Formula & Space group & Case & observed & Theory & Remark & Result \\
\hline
tetragonal Nb5Mo3 & P4/mmm & 10 GPa & - & DFT-r2SCAN & - & power reflection coefficient at 589 nm 60.15 %; RI at 589 nm 3.468; extinction coefficient κ (λ = 589 nm) 3.853; RI at 193 nm 1.021; extinction coefficient κ (λ = 193 nm) 3.212 \\
NaCl-type NpAs & - & - & - & DFT-PBEsol & - & magnetic moment 1.9 μ_B/atom \\
AlNiO3 & R3c & - & - & MACE-MPA-0 (machine-learned potential) & - & K0 181 GPa \\
trigonal Mg2GeS4 & P-3m1 & - & - & GLLB-SC & - & hole conductivity effective mass (directional harmonic mean) 2.770 m0 \\
Ge5MoRh4 & P4/mmm & - & - & DFT (LDA) & - & volume per atom 14 Å^3/atom \\
orthorhombic Ti2W2CoAl7 & Imm2 & - & - & DFT-r2SCAN & - & volume per atom 15 Å^3/atom \\
orthorhombic MgSiN2 & - & +0.8% [001] uniaxial strain & MgSiN2 (Pna21): smallest direct gap 6.35 eV (film, optical transmittance) & DD-RSH-CAM & - & calculated lowest direct bandgap 6.800 eV \\
Ga2Al3InN6 & P1 & - & - & DFT-PBEsol & - & onset of the high-absorption region (α ≥ 10/μm) 3.615 eV; power reflection coefficient at 589 nm 19.65 %; RI at 589 nm 2.593; extinction coefficient κ (λ = 589 nm) 0.010; RI at 193 nm 2.712; extinction coefficient κ (λ = 193 nm) 1.527 \\
rhombohedral CsRb3Gd4S8 & R-3m & keeping the CsRb3Gd4Se8 lattice & - & DFT-HSE06 & - & calculated VBM–CBM gap 3.1 eV \\
trigonal Pd3TeSSe4 & P3m1 & +1.5% isotropic strain within the (0001) plane & - & HSE06+D3(BJ) & - & calculated VBM–CBM gap 0.0 eV \\
hexagonal Hf4InC2Bi & P-6m2 & - & - & MACE-MPA-0 (machine-learned potential) & - & enthalpy of formation -0.7 eV atom⁻¹ \\
spinel Ni2GeO4 & - & 2.5 GPa & - & DFT-HSE06 & - & magnetic moment 0.6 μ_B/atom \\
trigonal Li2Nb2Se3S & P3m1 & - & - & PET-OMAD-S (machine-learned potential) & - & volume per atom 17 Å^3/atom \\
rhombohedral Rb2KCu3P2 & R-3m & - & - & r2SCAN+D3(BJ) & - & hole conductivity effective mass (directional harmonic mean) 1.177 m0 \\
trigonal ZnS & P3m1 & - & ZnS (phase not stated): band gap 3.8 eV (direct) & DFT-r2SCAN & - & calculated VBM–CBM gap 2.7 eV \\
cubic Cs3ScF6 & Fm-3m & keeping the Rb3ScF6 lattice & - & DFT-HSE06 & - & mean NN distance 2.325 Å; average distance from the Cs site to the atoms in its nearest-neighbour shell 3.188 Å \\
CuV3O8 & C2/m & - & - & DFT-r2SCAN & doubtful & maximum site-projected spin moment 0.745 Bohr magnetons; N(E) within ~0.4 eV of EF 0.271 states/eV per atom; spin polarization around the Fermi energy 25.72 % \\
cubic Y2AuCd & Fm-3m & - & - & rev-vdW-DF2 & - & enthalpy of formation -0.6 eV atom⁻¹ \\
tetragonal MgGeAs2 & I-42d & biaxially strained by +2.4% in the (100) plane, cell otherwise fixed & - & DFT-PBEsol & - & hole conductivity effective mass (directional harmonic mean) 0.103 m0; E(ε) − E(0) 10.23 meV atom⁻¹; mean in-plane normal stress in the tension-positive convention 2.688 GPa \\
tetragonal CaCoFeGe2 & I-4m2 & - & - & DFT-r2SCAN & doubtful & enthalpy of formation -0.3 eV atom⁻¹ \\
orthorhombic Mg4SSe2Te & C222 & - & - & TASK & - & calculated lowest direct bandgap 4.409 eV \\
orthorhombic Cs4Au2AsP & Amm2 & - & - & rSCAN & - & average electron effective mass 0.43 m0 \\
tetragonal TaV2Nb2Si10 & I4/mmm & 5 GPa & - & DFT-r2SCAN & - & calculated VBM–CBM gap 0.0 eV \\
rhombohedral MoAg & R-3m & - & - & DFT-r2SCAN & - & volume per atom 16 Å^3/atom \\
tetragonal Ba2SH2 & I4/mmm & - & - & DFT-PBEsol & - & elastic modulus C33 77.38 GPa; elastic modulus C44 12.89 GPa; median optical excitation energy 5.706 eV; Poisson's ratio (Hill) 0.305; longitudinal sound speed in the polycrystalline material 3.730 km/s; polycrystalline transverse sound velocity 1.977 km/s \\
orthorhombic LiAu4 & Immm & - & - & DFT-r2SCAN & - & volume per atom 17 Å^3/atom \\
half-Heusler TiPtGe & - & [001], [110] shear strain component = +2.4% & - & DFT-r2SCAN & doubtful & average electron effective mass 0.57 m0 \\
YScN2 & C2 & - & - & SCAN & doubtful: it includes the strain energy of another functional's geometry & enthalpy of formation -2.1 eV atom⁻¹ \\
NaCaTiBiO6 & F-43m & - & - & DFT-r2SCAN & - & enthalpy of formation -2.2 eV atom⁻¹ \\
trigonal TiW2NbCo8 & P3m1 & - & - & MACE-MPA-0 (machine-learned potential) & - & enthalpy of formation -0.1 eV atom⁻¹ \\
Si2AsP & Amm2 & - & - & BEEF-vdW & - & N(E) within ~0.4 eV of EF 0.204 states/eV per atom \\
IrCo5 & P-62m & - & - & DFT-PBEsol & - & enthalpy of formation 0.0 eV atom⁻¹ \\